HfTi2VO8 (#6), neutral oxygen vacancy (site 8 of 8), 24 atoms per supercell | DFT-HSE06 (remark: doubtful) | calculated widest gap near the Fermi level 1.633 eV
orthorhombic Ag2SO4 (Fddd), (010) surface, 8.5 Å film | MACE-MPA-0 (machine-learned potential) | surface energy 0.22 J/m²
HfMoN2 (#187), neutral molybdenum vacancy, 32 atoms per supercell | DFT (LDA) | density of states within about 0.4 eV of the Fermi level 0.455 states/eV per atom
Li2Zn2GaSb (#6) | r2SCAN+SOC | density of states within about 0.4 eV of the Fermi level 0.164 states/eV per atom
ordered ZnSe0.5Te0.5 (#160), (11-20) face, 8.3-Å-thick slab | HSE06@PBE | ionization potential 5.94 eV
In2S3 (#167), (0001) face, 5.8-Å-thick slab | HSE06@PBE | calculated band gap 2.36 eV [experiment: bulk In2S3 (I41/amd): band gap = 2.12 eV (powder, optical characterisation)]
B3N2P (#156), neutral boron vacancy (next to 4 N), 24-site supercell, all Δμ = 0 relative to the elemental phases | DFT-PBE (remark: doubtful: it includes the strain energy of another functional's geometry) | defect formation energy 2.90 eV
SiO2 (P-1), neutral O vacancy (site 2 of 3), 36-atom cell, O-rich | DFT-PBEsol (remark: doubtful) | defect formation energy 5.34 eV